{"formula": "tetragonal CoMn₈", "sg": "No. 139", "xc": "HISS", "remark": "not the ground state; doubtful", "computed bandgap energy [eV]": 0.0}
{"formula": "9R-ZnS", "experiment": "ZnS (phase not stated): band gap = 3.8 eV (direct)", "xc": "LDA", "computed bandgap energy [eV]": 2.1}
{"formula": "chalcopyrite AgAlS₂", "sg": "No. 122", "case": "at a pressure of 1 GPa", "experiment": "AgAlS2 (I-42d) at ambient pressure: volume = 20.80 Å³/atom (diffraction)", "xc": "MACE-MPA-0+D3(BJ) (machine-learned potential)", "volume per atom [A^3/atom]": 21}
{"formula": "La2FeMo3C4", "sg": "C222", "xc": "PBEsol", "volume per atom [A^3/atom]": 14}
{"formula": "WRu2Zn", "sg": "P4/mmm", "xc": "PBEsol", "volume per atom [A^3/atom]": 14}
{"formula": "cubic CaMgZnAl", "sg": "No. 216", "case": "at a pressure of 1.5 GPa", "xc": "PET-OMAD-S (machine-learned potential)", "volume per atom [A^3/atom]": 20}
{"formula": "monoclinic BiBr₃", "sg": "No. 12", "experiment": "volume = 36.37 Å³/atom (diffraction)", "xc": "LDA", "volume per atom [A^3/atom]": 31}
{"formula": "hexagonal CoNiP", "sg": "No. 189", "case": "with the lattice vectors of RhNiP", "xc": "OFR2", "computed bandgap energy [eV]": 0.0}
{"formula": "hexagonal BaSr₂BPO₃", "sg": "No. 186", "xc": "r2SCAN+D3(BJ)", "CBM effective mass [mₑ]": 1.87}
{"formula": "monoclinic ordered In₀.₂₅Ga₀.₂₅Al₀.₅Sb₀.₇₅As₀.₂₅", "sg": "No. 8", "xc": "PBEsol", "formation enthalpy [eV/atom]": -0.1}
{"formula": "orthorhombic AlBSb₂", "sg": "No. 31", "xc": "revTPSS", "volume per atom [A^3/atom]": 23}
{"formula": "tetragonal WAu₂Ag", "sg": "No. 123", "xc": "PBEsol", "lowest zone-center optical phonon frequency (negative if imaginary) [1/cm]": 77.79}
{"formula": "TiN", "sg": "Cmcm", "case": "on the lattice of MoN", "xc": "PBEsol", "electron-phonon coupling parameter": 0.594, "mean free path of electrons at 300 K [nm]": 3.146}
{"formula": "cubic RhCd", "sg": "No. 198", "case": "with the lattice vectors of RhSn", "xc": "r2SCAN+rVV10", "near-Fermi-level density of states (DOS, window half-width ≈ 0.2 eV) [states/eV per atom]": 0.930}
{"formula": "tetragonal CdGa₂Se₄", "sg": "No. 111", "case": "with the lattice vectors of MgGa₂Se₄", "xc": "r2SCAN", "lowest zone-center optical phonon frequency (negative if imaginary) [1/cm]": 59.08}
{"formula": "rhombohedral In₄GaAsBi₄", "sg": "No. 160", "xc": "r2SCAN", "volume per atom [A^3/atom]": 35}